Simulation summary

Task: estimate the LDA result for Ni3Sn4 in C2/m (at 3 GPa).
Answer: volume per atom 16.5 A^3/atom
Measurements on Ni3Sn4 (C2/m) at ambient pressure find a volume of 17.86 Å³/atom (diffraction).

Task: estimate the PBE+D3(BJ) result for ordered GaTe₀.₅Se₀.₅ in P-6m2 (-3% uniaxial strain along [1-100]).
Answer: volume per atom 26.8 A^3/atom

Q: What does PBEsol give for AlHfN₃Ru₃ in P-6m2?
A: The formation energy is -0.27 eV/atom.

Task: estimate the PBEsol result for Ta2O5 in Cmmm (+4.5% uniaxial strain along [100], other dimensions held).
Answer: calculated min. direct gap 2.602 eV
When unstrained Ta2O5 (Amm2) is measured, the band gap is 4.0 eV (powder, diffuse reflectance).

Q: What does PBEsol give for SnWO5 in Amm2 (-2% biaxial strain in the (010) plane)?
A: The total energy per atom referenced to zero strain is 15.12 meV/atom and the mean in-plane stress (negative in compression) is -8.896 GPa.

Task: estimate the PBE+D3(BJ) result for barium tetrafluorostannate in P4/nmm (-0.8% biaxial strain in the (001) plane).
Answer: lattice strain perpendicular to the (001) planes 1.025 %

Q: What does SevenNet-0+D3(BJ) (machine-learned potential) give for Ba₂O₆TiZr in P4/mmm (+1.5% biaxial strain in the (110) plane)?
A: The total energy per atom referenced to zero strain is 6.230 meV/atom and the mean in-plane stress (negative in compression) is 4.618 GPa.

Q: What does PBE+D3(BJ) give for Al3NAs2 in I-4m2?
A: The lowest Γ-point phonon frequency excluding acoustic modes (imaginary reported as negative) is 77.30 cm-1.

Q: What does PBE+D3(BJ) give for BeBrCl in Pbam (-1% uniaxial strain along [001])?
A: The total (electronic + ionic) dielectric constant is 3.8.

Q: What does PET-OMAD-S (machine-learned potential) give for NaW₇ in P-4m2 (+3% biaxial strain in the (110) plane, other dimensions held)?
A: The total energy per atom referenced to zero strain is 45.66 meV/atom and the mean in-plane stress (negative in compression) is 14.25 GPa.

Q: What does SevenNet-0 (machine-learned potential) give for Ga₂InO₆Sc in P3m1?
A: The lowest Γ-point phonon frequency excluding acoustic modes (imaginary reported as negative) is 70.80 cm-1.

Q: What does rev-vdW-DF2 give for α-stannous oxide in P4/nmm (started as Cmce (form 2))?
A: The formation energy is -1.45 eV/atom.
In experiments on it, the formation enthalpy is -280.7 kJ/mol (298 K).

Q: What does PET-OMat-S (machine-learned potential) give for ordered Ga₀.₇₅Al₀.₂₅As in R3m (+4.5% uniaxial strain along [1-100])?
A: The total energy per atom referenced to zero strain is 14.69 meV/atom and the stress along the uniaxial loading direction (positive for tension) is 4.386 GPa.

Task: estimate the PBE+D3(BJ) result for MoNbS₈W₂ in P3m1 (at 1 GPa).
Answer: ΔV/V_0 -1.769 %

Q: What does PBEsol give for an isolated sheet of Bi₂InS₆Sb (remark: doubtful)?
A: The electron affinity is 4.88 eV.

Task: estimate the r2SCAN+D3(BJ) result for AsIn₅N₂P₂ in Cm (remark: doubtful: it includes the strain energy of another functional's geometry).
Answer: formation energy -0.16 eV/atom